Computed values

BiFePb2O6 (space group Fm-3m), using the Ba2FeBiO6 cell parameters by AM05 → net magnetization 0.30 Bohr magnetons per atom
MnHgF6 (space group C2/m) by LDA → net magnetization 0.38 Bohr magnetons per atom
FeMoSrP2 (space group I-4m2), 120° spiral magnetic order by LDA → net magnetization 0.00 Bohr magnetons per atom
Ni2NpGe2 (space group P4/mmm) by r2SCAN → net magnetization 0.00 Bohr magnetons per atom
Ti3VS3Se5 (space group P3m1), +1.5% uniaxial strain along [1-100] by BEEF-vdW → net magnetization 0.09 Bohr magnetons per atom
CoSc2Mg2 (space group I4/mmm), 2 GPa by PBEsol+SOC (remark: doubtful: the k-mesh, or the interpolation on it, may be too coarse) → net magnetization 0.11 Bohr magnetons per atom
half-Heusler SnPtMn by HSE03 → net magnetization 1.41 Bohr magnetons per atom; vs measured: saturation moment per atom 1.17 μB (ground state)
CuNi6Ru (space group P4/mmm) by PBEsol → net magnetization 0.08 Bohr magnetons per atom
MnLiNaS2 (space group Cm) by mBEEF → net magnetization 0.00 Bohr magnetons per atom
L21 Fe2MnSi, -2% (001) biaxial strain by PBEsol+SOC → net magnetization 0.75 Bohr magnetons per atom; vs measured: unstrained Fe2MnSi (Fm-3m): saturation moment per atom 0.4625 μB (2 K, spontaneous magnetization)
MoBr4 (space group C2/m), +1.6% uniaxial strain along [001], other dimensions held by optPBE-vdW → net magnetization 0.19 Bohr magnetons per atom
Ni3PtFe2 (space group P4/mmm), -0.8% (001) biaxial strain by r2SCAN → net magnetization 1.32 Bohr magnetons per atom